* Fe-Rh-Ni compound FeRh2Ni in #187: PBEsol (remark: doubtful) calculated density 11.08 g cm⁻³, mean distance to the closest neighbouring atom 2.509 Å, lattice parameter a 2.615 Å, cell length c 8.107 Å, Rh-site bond length averaged over the 12 nearest neighbours 2.571 Å
* LaYLu2O6 (lanthanum yttrium lutetium oxide) in #123: WC theoretical electronic band gap 1.15 eV
* VMnAg5 in Cm: PBEsol (remark: not the ground state) magnetization M 0.94 μB per atom
* GeSiN2O in #1, P1 ordering, 71% unlike pairs: PBEsol+D3(BJ) (remark: doubtful: it includes the strain energy of another functional's geometry) total energy with respect to the Cm-ordered phase 0.405 meV atom⁻¹
* YRu2 in P63/mmc: r2SCAN D(E) averaged from about 0.4 eV below to about 0.4 eV above E_F 1.029 states/eV per atom
* face-centered cubic Co: PBE bulk elastic modulus 211 GPa; vs experimental value: bulk modulus 187 GPa (fcc)
* InGaAlAs3 (indium gallium aluminum arsenide) in #25: PBEsol maximum first-shell bond length around arsenic 2.613 Å
* Al4As3Sb in #160, under biaxial strain of -2% in the (0001) plane: PBE+D3(BJ) mean atomic volume 23.7 Å³/atom
* Ge5Si in #164: r2SCANh theoretical electronic band gap 0.71 eV
* WNbS4 (tungsten niobium sulfide) in #187: LDA D(E) averaged from about 0.2 eV below to about 0.2 eV above E_F 0.425 states/eV per atom
* MgZnO2 (magnesium zinc oxide) in #160: SevenNet-l3i5 (machine-learned potential) mean atomic volume 12.3 Å³/atom
* SnSi11 (tin silicide) in #156, (0001) plane strained biaxially by -2.25%, remaining dimensions unchanged: r2SCAN (remark: doubtful) strain energy per atom 16.16 meV atom⁻¹
* LaBa2NbO6 (lanthanum barium niobium oxide) in #123: PBE mean atomic volume 17.0 Å³/atom; vs experimental value: LaBa2NbO6 (C2/m): volume 15.61 Å³/atom (300 K, diffraction)
* orthorhombic ZnSiN2: rev-vdW-DF2 theoretical lowest direct bandgap 3.513 eV
* PtMo3Te8 (platinum molybdenum telluride) in #25, under biaxial strain of +1.5% in the (010) plane: rVV10 mean atomic volume 27.4 Å³/atom
* PbSiF6 in R-3, -1% biaxial strain in the (10-10) plane: LDA average electron effective mass 0.86 m0
* KF in Fm-3m, +0.5% uniaxial strain along [111]: PBEsol strain energy per atom 0.019 meV atom⁻¹, tension-positive uniaxial stress 0.181 GPa
* Mg3ZnO4 (magnesium zinc oxide) in #65: r2SCAN theoretical electronic band gap 4.21 eV
* La2YAlO6 in P3m1: SevenNet-l3i5 (machine-learned potential) lowest optical-branch frequency at the BZ center (negative for an imaginary mode) -204.6 cm⁻¹
* Mg4SiGe in #123: PBE (remark: doubtful: so small a gap may close between the k-points) theoretical electronic band gap 0.05 eV
* SiZrO4 in P-4m2: PBEsol mean atomic volume 10.0 Å³/atom; vs experimental value: SiZrO4 (I41/amd): volume 10.94 Å³/atom (diffraction)
* BiIn2GaO6 in R3: PBE c13 79.09 GPa, c33 168.8 GPa, c44 46.88 GPa, Voigt-Reuss-Hill Poisson ratio ν_VRH 0.329, longitudinal sound speed in the polycrystalline material 5.114 km/s, transverse elastic wave velocity in the polycrystal 2.582 km/s
* Sb2Se2Te in #160: PBE0 (remark: doubtful: the step to a band edge, which was taken from another method's bands, may not hold here) theoretical lowest direct bandgap 0.669 eV
* antifluorite Na2Se, under uniaxial strain of -1% in the [001] direction: MACE-MPA-0 (machine-learned potential) mean atomic volume 26.6 Å³/atom; vs experimental value: unstrained Na2Se (Fm-3m): volume 26.31 Å³/atom (diffraction)
* Sc2LuAlO6 (scandium lutetium aluminum oxide) in #146: MACE-MPA-0 (machine-learned potential) isotropic shear modulus μ (Hill approximation) 86.14 GPa, aggregate Young's modulus Y (VRH) 221.2 GPa, c11 316.4 GPa, c12 144.9 GPa, c13 99.67 GPa, c33 240.9 GPa
* WS2 (tungsten sulfide), nanosheet, strained +2% along both in-plane axes: HSE06 IP 6.04 eV
* BaPbZr2O6 (barium lead zirconium oxide) in #25, P = 2.5 GPa: PBE lattice parameter a 4.194 Å, lattice parameter b 8.378 Å, cell length c 4.225 Å, calculated density 6.969 g cm⁻³, mean distance to the closest neighbouring atom 2.196 Å, Ba-site bond length averaged over the 8 nearest neighbours 2.909 Å
* MnCrGaO4 (manganese chromium gallium oxide) in #74: PBE+U lattice parameter a 6.093 Å, lattice parameter b 6.322 Å, cell length c 8.306 Å
* CsLiTa2O6 (cesium lithium tantalum oxide) in #25: HSE06@PBE theoretical electronic band gap 4.70 eV
* Li2GeS3 in #9, shear strain of +1.12% between the [001] and [010] directions: PBE+D3(BJ) (remark: doubtful: it includes the strain energy of another functional's geometry) strain energy per atom 0.184 meV atom⁻¹
* WMoO6 (tungsten molybdenum oxide), nanosheet, strained +2% along both in-plane axes: PBEsol (remark: doubtful) electron affinity 7.48 eV
* Mo3TlN (molybdenum thallium nitride) in #221: PET-OMat-S (machine-learned potential) isotropic shear modulus μ (Hill approximation) 103.7 GPa, aggregate Young's modulus Y (VRH) 269.2 GPa, c11 404.2 GPa, c12 130.9 GPa, c44 86.11 GPa, Voigt-Reuss-Hill Poisson ratio ν_VRH 0.298